{"formula": "ordered PbZr0.5Ti0.5O3", "sg": "I4/m", "case": "(110) plane strained biaxially by -1%", "xc": "DFT (LDA)", "computed smallest direct gap [eV]": 2.177}
{"formula": "Pb3SnO4", "sg": "I4mm", "case": "(001) plane strained biaxially by -1.2%", "xc": "GW (G0W0 from PBE)", "computed smallest direct gap [eV]": 2.254}
{"formula": "ordered Ge0.25Si0.75", "sg": "P3m1", "case": "+1.6% [0001] uniaxial strain", "xc": "DFT-PBEsol", "computed smallest direct gap [eV]": 0.719}
{"formula": "AlIn2P2As", "sg": "P3m1", "xc": "GW (G0W0 from PBE)", "computed smallest direct gap [eV]": 1.264}
{"formula": "SrCd2Sb2", "sg": "P-3m1", "case": "on the lattice of BaCd2Sb2", "xc": "DFT-r2SCAN", "computed smallest direct gap [eV]": 0.209}
{"formula": "HfSSe", "sg": "P-3m1", "case": "at p = 2 GPa", "xc": "DFT-r2SCAN", "computed smallest direct gap [eV]": 1.251}
{"formula": "zinc-blende GaAs", "sg": "F-43m", "xc": "GW (G0W0 from PBE)", "computed smallest direct gap [eV]": 0.955, "observed": "band gap = 1.42 eV (298 K, direct)"}
{"formula": "TiWO5", "sg": "Cc", "xc": "DFT-HSE06", "computed smallest direct gap [eV]": 3.281}
{"formula": "ScMgSe2I", "sg": "I-4m2", "case": "shear strain of +1.5% between the [001] and [100] directions", "xc": "GLLB-SC", "computed smallest direct gap [eV]": 3.783}
{"formula": "ordered Mg0.5Zn0.5O", "sg": "Pmn21", "xc": "HSE06@PBE", "computed smallest direct gap [eV]": 3.520, "observed": "Mg0.5Zn0.5O (alloy, P63mc): band gap = 4.5 eV (film)"}
{"formula": "rhombohedral perovskite AlBiO3", "case": "-2.25% (0001) biaxial strain, out-of-plane dimension fixed", "xc": "HSE06@PBE", "computed smallest direct gap [eV]": 3.973}
{"formula": "AlBN2", "sg": "P-6m2", "case": "at p = 2 GPa", "xc": "LDA (VWN)", "computed smallest direct gap [eV]": 2.209}